[PET-OMat-S (machine-learned potential)] monoclinic MgCdW2O8 [P2]: bulk modulus = 124 GPa
[RPBE] rock-salt NaCl [Fm-3m] (remark: without LO-TO splitting): highest zone-center phonon = 132 cm-1 [observed: NaCl (Fm-3m): highest zone-centre phonon 164 cm⁻¹ (film, far-infrared transmission)]
[PET-MAD-S 1.6 (machine-learned potential)] rhombohedral In3AlAs4 [R3m], -1.6% (0001) biaxial strain: energy relative to the unstrained cell = 5.280 meV/atom, mean in-plane stress, positive in tension = -2.032 GPa
[PBEsol] B2 InRh: bulk modulus = 175 GPa
[PBEsol] M'-type gadolinium tantalate, +3% (001) biaxial strain: volume = 13 Å³/atom [observed: unstrained GdTaO4 (P2/c): volume 12.61 Å³/atom (diffraction)]
[PBE] monoclinic TiTaNbN3 [C2/m]: density of states within about 0.4 eV of the Fermi level = 0.439 states/eV per atom
[r²SCAN] InTe (indium monotelluride), 2D slab: ionization potential = 5.2 eV
[GLLB-SC] rhombohedral MgSnO2 [R-3m]: calculated smallest direct gap = 1.721 eV
[rev-vdW-DF2] BaSnO2 [P4mm]: volume = 18 Å³/atom
[PBE+D3] trigonal Ga5Al3Se8 [P3m1]: hole mass (harmonic mean over directions) = 0.299 m_e
[PET-MAD-S 1.6+D3(BJ) (machine-learned potential)] Cs2SnI6 [Fm-3m], -3% biaxial strain in the (001) plane: volume = 42 Å³/atom [observed: unstrained Cs2SnI6 (Fm-3m): volume 43.67 Å³/atom (293 K, diffraction)]
[PBE] tetragonal BaPbHf2O6 [P4/mmm] (remark: doubtful): hole mass (harmonic mean over directions) = 1.548 m_e
[HSE06] trigonal SnPtS4 [P-3m1]: calculated smallest direct gap = 2.091 eV
[PBEsol] monoclinic InGaAs2 [Cm], +0.8% strain applied along the [010] axis: volume = 25 Å³/atom
[PET-OMat-S (machine-learned potential)] trigonal Pt2Ni3Ge2Si3 [P3m1]: elastic constant C44 = 24.93 GPa, Poisson's ratio (Hill average) = 0.445, longitudinal speed of sound in a polycrystal = 3.909 km/s, transverse speed of sound in a polycrystal = 1.236 km/s, elastic Debye temperature = 168.0 K
[PBE+D3(BJ)] ice VIII (water), applied [110]–[001] shear of +3.6%: mean distance to the nearest neighbour = 0.990 Å, shortest distance from H to its first shell of neighbours = 0.989 Å, longest distance from H to its first shell of neighbours = 0.993 Å
[EAM (force field)] tetragonal FeNi [P4/mmm], at the lattice parameters of FePd (remark: without LO-TO splitting): highest zone-center phonon = 191 cm-1
[PBE] monoclinic ScGaO3 [C2/m]: volume = 12 Å³/atom
[GFN1-xTB (tight binding)] monoclinic B6N5As [Cm], external pressure of 4 GPa: volume = 7 Å³/atom
[WC] In4NPAs2 [P-42m] (remark: doubtful: it includes the strain energy of another functional's geometry): formation energy = 0.0 eV/atom
[r²SCAN] NaNbO3 [Amm2]: density = 4.374 g/cm³, mean distance to the nearest neighbour = 2.004 Å, lattice constant a = 3.911 Å, lattice constant b = 5.603 Å, lattice constant c = 5.678 Å, mean distance from the Na site to its 12 nearest neighbours = 2.817 Å [observed: NaNbO3 (orthorhombic, Pbcm): density 4.55 g/cm³]
[revPBE] tetragonal MgZn2O3 [I-4m2], -1.2% (001) biaxial strain: calculated band gap = 1.4 eV [observed: MgZn2O3 (alloy, P63mc): band gap 3.99 eV (film, optical transmission)]
[SevenNet-0 (machine-learned potential)] trigonal CoAl2 [P-3m1]: bulk modulus = 173 GPa
[PET-OMat-S (machine-learned potential)] SnSi3O8 [Cmmm], -1.6% uniaxial strain along [001]: volume = 9 Å³/atom